Computed values

RbTbSe2 in R-3m by HSEsol (remark: 4f levels left out) -> computed minimum direct band gap 3.42 eV
NaAl11O17 in P6_3/mmc by DFT-PBEsol -> computed minimum direct band gap 4.58 eV [experimental value: band gap 6.0 eV (β-alumina)]
Ba3Tb2P4S16 in Pbcn, based on the r2SCAN crystal structure by DD-r2SCANH (remark: 4f levels left out) -> computed minimum direct band gap 4.08 eV
rutile MgF2 by HSEsol -> computed minimum direct band gap 9.43 eV [experimental value: band gap 12.0 eV]
Ba2BiInSe5 in Cmc2_1 by HSE06+D3 -> computed minimum direct band gap 2.15 eV
cubic ZrO2 by rVV10 -> computed minimum direct band gap 3.64 eV [experimental value: ZrO2 (monoclinic, P21/c): smallest direct gap 5.3 eV (electron energy loss spectroscopy)]
KSb5S8 in Pc, at the r2SCAN+rVV10 geometry by G0W0@r2SCAN, plus r2SCAN's shift by spin-orbit coupling -> computed minimum direct band gap 2.30 eV [experimental value: optical gap 1.82 eV (crystalline)]
mixed-valence perovskite CsAuI3 by DFT-HSE06 -> computed minimum direct band gap 1.43 eV [experimental value: band gap 1.06 eV (powder, optical absorption edge)]
LiZnP in F-43m by r2SCAN0 -> computed minimum direct band gap 3.54 eV
CsGdHgSe3 in Cmcm by rVV10 -> computed minimum direct band gap 1.12 eV [experimental value: band gap 2.54 eV (orthorhombic, single crystal, (010) face)]
SbTeI in C2/m by r2SCAN0 -> computed minimum direct band gap 2.44 eV
double perovskite Ba2NiWO6 by revPBE+D3 -> computed minimum direct band gap 1.71 eV [experimental value: band gap 3.2 eV (powder, UV-visible diffuse reflectance)]
La4Cu6MnS10 in P-1 by DFT-PBE -> computed minimum direct band gap 1.26 eV
vacancy-ordered double perovskite Rb2SnBr6 in Fm-3m by B3LYP -> computed minimum direct band gap 2.69 eV
NaAsS2 in P2_1/c, based on the r2SCAN crystal structure by TASK -> computed minimum direct band gap 1.98 eV [experimental value: band gap 2.23 eV]
rock-salt CaO in Fm-3m, on the r2SCAN structure by QSGW with the vertex -> computed minimum direct band gap 7.77 eV [experimental value: smallest direct gap 7.08 eV (assigned to Γ though others put the least direct gap at X, at an unstated temperature)]
Li2B4O7 in I41cd by r2SCANh -> computed minimum direct band gap 7.58 eV [experimental value: optical gap 7.3 eV (absorption edge)]
spinel MnCr2S4 in Fd-3m by HSEsol -> computed minimum direct band gap 2.49 eV
B20 RuGe in P2_13 by LAK -> computed minimum direct band gap 0.32 eV [experimental value: band gap 0.15 eV (B20 cubic, ceramic, electrical resistivity)]
defect chalcopyrite CdIn2Te4, at the r2SCAN+rVV10 geometry by QSGW -> computed minimum direct band gap 2.11 eV [experimental value: smallest direct gap 1.25 eV (293 K, unpolarized, optical absorption)]
KY(TeO3)2 in Pnma, based on the r2SCAN crystal structure by G0W0@r2SCAN, plus r2SCAN's shift by spin-orbit coupling -> computed minimum direct band gap 5.29 eV
C in Fd-3m by DFT-HSE06 -> computed minimum direct band gap 7.03 eV [experimental value: smallest direct gap 7.02 eV (diamond, single crystal, 295 K, reflectance)]
BaLa2ZnO5 in I4/mcm by DFT-HSE06 -> computed minimum direct band gap 4.94 eV
In4(P2S6)3 in P2_1/c, at the r2SCAN+rVV10 geometry by B3LYP (remark: it relaxed far from the starting structure) -> computed minimum direct band gap 2.90 eV
RbPb2Br5 in I4/mcm by DFT-PBE -> computed minimum direct band gap 3.17 eV [experimental value: optical gap 3.51 eV (tetragonal layered, powder, optical absorption spectroscopy)]
CsErZnSe3 in Cmcm, on the r2SCAN+rVV10 structure by mBJ (remark: 4f levels left out) -> computed minimum direct band gap 3.17 eV [experimental value: optical gap 2.56 eV (for the face normal to the 10.9 Å axis, at an unstated temperature, by optical absorption, on a single crystal)]
RbAuCl4 in C2/c, at the r2SCAN+rVV10 geometry by G0W0@r2SCAN -> computed minimum direct band gap 4.44 eV
Cs2HgSn3S8 in P2_12_12_1, at the r2SCAN+rVV10 geometry by r2SCAN0 -> computed minimum direct band gap 3.51 eV [experimental value: band gap 2.72 eV (orthorhombic)]
penroseite (NiSe2) by HSE06+D3 (remark: D3 may have made this false) -> computed minimum direct band gap 1.01 eV
scheelite LiGdF4 by r2SCANh -> computed minimum direct band gap 9.00 eV
BaFeSi4O10 in P4/ncc by DFT (LDA) -> computed minimum direct band gap 0.77 eV
CsB3O5 in P2_12_12_1 by B3LYP -> computed minimum direct band gap 7.17 eV [experimental value: optical gap 7.42 eV (absorption edge)]